First-principles data

rhombohedral EuBO3 (No. 167)
functional: DFT (r2SCAN)
volume: 12.7 Å³/atom
measured: EuBO3 (P-1): volume = 11.64 Å³/atom (diffraction)

tetragonal YOCl
functional: DFT (PBE)
calculated band gap: 5.13 eV

tetragonal CdCaF4 (No. 123)
functional: diffusion Monte Carlo on cohesion (with LDA's fixed nodes, against r2SCAN)
correction by diffusion Monte Carlo to the cohesive energy: 0.01 eV per atom

hexagonal Be4KSbO7 (No. 186)
functional: DFT (r2SCAN)
calculated band gap: 3.96 eV

AlN (F-43m)
functional: DFT (r2SCAN)
formation energy: -1.61 eV/atom
measured: AlN (P63mc): formation enthalpy = -76.47 kcal/mol (single crystal, 298.15 K, direct nitridation calorimetry)

triclinic MnCr2V3O12H6 (No. 1)
functional: DFT (r2SCAN)
largest atomic moment: 3.83 μB
magnetisation: 0.00 T
lead of parallel spins over the best other order: -6 meV per magnetic atom

rhombohedral AlW8Ge (No. 166)
functional: DFT (PBE)
magnetic moment: 0.00 μB/atom

orthorhombic InNa5S4 (No. 23)
functional: DFT (r2SCAN)
density: 2.39 g/cm³
cohesive energy: 3.15 eV/atom

KAgPbF6 (R3)
functional: hybrid DFT (HSE06)
calculated band gap: 1.75 eV

triclinic PNH3Cl3 (No. 2), no spin
functional: r2SCAN+D4
density: 1.78 g/cm³

triclinic V3O7 (No. 2)
functional: r2SCAN+U
calculated band gap: 0.68 eV

KLiSi2O5 (P21)
functional: r2SCAN+rVV10
shear modulus: 37 GPa
Young's modulus: 88 GPa

tetragonal In4IrSrLi (No. 123)
functional: DFT (r2SCAN)
bulk modulus: 54 GPa

cubic TcMnSr2O6 (No. 225)
functional: DFT (r2SCAN)
density: 6.05 g/cm³
energy above competing phases: 24 meV/atom
cohesive energy: 5.52 eV/atom
states at Fermi level: 0.17 per eV per atom

tetragonal ordered Cs0.5Rb0.5AgH2 (No. 82)
functional: DD-RSH-CAM with spin-orbit coupling
calculated band gap: 4.14 eV

hexagonal ordered MnSb0.75As0.25 (No. 187)
functional: DFT (r2SCAN)
density: 6.63 g/cm³
energy above competing phases: 29 meV/atom
cohesive energy: 3.19 eV/atom
states at Fermi level: 0.42 per eV per atom

orthorhombic BaRaSiS4 (No. 62)
functional: r2SCAN+rVV10
formation energy: -1.89 eV/atom

monoclinic NiAuC3N3 (No. 12)
functional: DFT (r2SCAN)
formation energy: 0.44 eV/atom

rhombohedral ScNiF6 (No. 148), element: Ni
functional: PBEsol+U+V
mean U by linear response: 6.74 eV
mean V to the ligands by linear response: 1.16 eV
d share of the valence-band top by PBEsol+U+V: 5 %

hexagonal CrLiRbO4 (No. 173)
functional: DFT (r2SCAN)
formation energy: -2.16 eV/atom

trigonal NbSe2 (No. 164)
functional: r2SCAN+D4
density: 5.98 g/cm³
energy above competing phases: 6 meV/atom
states at Fermi level: 0.30 per eV per atom
measured: NbSe2 (hexagonal, P63/mmc): density = 6.3 g/cm³ (298 K)

trigonal Y2SiIBr (No. 156)
functional: hybrid DFT (HSE06)
calculated band gap: 0.40 eV

orthorhombic BeMnZr (No. 74)
functional: r2SCAN+rVV10
formation energy: -0.12 eV/atom

Mn3O5 (P-1)
functional: PBEsol+DMFT at 600 K, paramagnetic
largest instantaneous local moment along one axis by DMFT: 4.83 μB
paramagnet's largest lasting local moment along one axis by DMFT: 4.8 μB

K2MgH4 (I4/mmm)
functional: a fit to the RPA's screening (on r2SCAN's bands)
inverse range of the screening: 1.19 Å⁻¹

Y6Co2Ga (Immm)
functional: DFT (r2SCAN)
volume: 24.9 Å³/atom

V2Ga (I4/mcm)
functional: DFT (PBE)
bulk modulus: 153 GPa

hexagonal AlTmCO (No. 186)
functional: DFT (r2SCAN)
volume: 12.8 Å³/atom

La6Al2CN (Fm-3m)
functional: DFT (r2SCAN)
formation energy: -0.59 eV/atom

trigonal PtK2C2 (No. 164)
functional: DFT (r2SCAN)
density: 4.16 g/cm³
cohesive energy: 4.70 eV/atom

rhombohedral AgTl2SbSe4 (No. 160)
functional: hybrid DFT (HSE06)
calculated band gap: 0.00 eV

orthorhombic AlHTe (No. 29)
functional: hybrid DFT (HSE06)
magnetic moment: 0.00 μB/atom